First-principles data

rigid-ion Morse (force field) run on ordered BaZr0.5Ti0.5O3 in P4/mmm, uniaxial strain ε = -1.6% along [110] finished: cell volume per atom = 13.7 Å3/atom
PBE+D4 run on Ag6S2HCl in C2 (remark: doubtful: it includes the strain energy of another functional's geometry) finished: formation energy from the elements = -0.09 eV atom⁻¹
r2SCAN run on ordered Sn0.5Ge0.5 in P6_3mc (remark: without LO-TO splitting) finished: highest-frequency Γ mode without LO–TO splitting = 238 1/cm
rev-vdW-DF2 run on ordered GeS0.25Se0.75 in Pm finished: cell volume per atom = 22.8 Å3/atom
GW (G0W0 from LDA) run on GeSiC2 in P-4m2, -2.25% biaxial strain in the (001) plane finished: computed direct band gap = 2.804 eV
PBEsol run on Ru5Pt3 in P-6m2, +2% equibiaxial strain in (0001) finished: computed band gap Eg = 0.00 eV
rev-vdW-DF2 run on WReTe4 in P2_1/m finished: computed band gap Eg = 0.00 eV
MACE-MPA-0 (machine-learned potential) run on CsKCdSe2 in P-4m2, constrained to the CsKMgSe2 lattice finished: bulk modulus B = 26 GPa
r2SCAN run on IrAl3 in R-3m, uniaxial strain ε = -1.6% along [1-100] finished: DOS near EF (about ±0.2 eV) = 0.360 states/eV per atom, E_strain = 2.572 meV atom⁻¹, uniaxial tensile stress (negative in compression) = -3.494 GPa
MEAM (force field) run on nickel monoaluminide (NiAl) in R-3m, +3% equibiaxial strain in (0001) finished: E_strain = 7.032 meV atom⁻¹, avg. in-plane stress (+ = tension) = 3.003 GPa
PBE run on VHfTaC3 in P3m1, +0.5% biaxial strain in the (0001) plane finished: cell volume per atom = 11.0 Å3/atom
PET-OMat-S (machine-learned potential) run on cubic CsPbBr3 in Pm-3m, -2% biaxial strain in the (111) plane finished: E_strain = 2.098 meV atom⁻¹, avg. in-plane stress (+ = tension) = -0.380 GPa
rev-vdW-DF2 run on KBiZr2O6 in Pmm2 (remark: doubtful) finished: harmonic mean of the directional hole effective masses = 1.831 mₑ
LDA run on In3NPAs in P3m1 finished: C33 = 150.0 GPa, C44 = 26.22 GPa, ν (Hill average) = 0.334, empirically estimated Vickers hardness = 4.325 GPa, polycrystalline longitudinal sound velocity = 4.459 km s⁻¹, speed of sound (shear waves, polycrystal) = 2.229 km s⁻¹
PBE run on ordered Mg0.25Zn0.75O in Pmm2, uniaxial strain ε = +0.8% along [100] (remark: doubtful) finished: harmonic mean of the directional hole effective masses = 0.601 mₑ
rSCAN run on potassium chromite (KCrO2) in C2/m finished: magnetic moment = 0.00 μB/atom
PBE+D3 run on BaLa2Cu2O6 in I4/mmm, constrained to the SrLa2Cu2O6 lattice finished: DOS near EF (about ±0.4 eV) = 0.194 states/eV per atom
PBE+D3(BJ) run on ordered BiSbSe0.5Te2.5 in R3m, -0.75% equibiaxial strain in (0001) finished: cell volume per atom = 31.4 Å3/atom
SevenNet-l3i5 (machine-learned potential) run on InGaAl2O6 in R3, R3 order with 62% unlike pairs finished: E_rel (reference: R3 ordering, 25% unlike pairs) = 9.209 meV atom⁻¹
PBE run on lutetium hexaboride (LuB6) in Pm-3m finished: bulk modulus B = 172 GPa
PBEsol run on Sr3P4 in Fdd2, uniaxial strain ε = +1.5% along [001] finished: d_max from P to its first coordination shell = 2.300 Å, mean strain normal to the load axis = -0.357 %
PBE run on ordered Hf0.5Ti0.5Ge in Cmmm, uniaxial strain ε = -1.5% along [010] finished: cell volume per atom = 17.5 Å3/atom
vdW-DF-cx run on wurtzite boron nitride finished: cell volume per atom = 6.0 Å3/atom; vs experiment: BN (F-43m): volume = 5.91 Å³/atom (diffraction)
PBE+D3(BJ) run on hafnium tetrachloride (HfCl4) in P2/c finished: conduction-band effective mass = 2.74 mₑ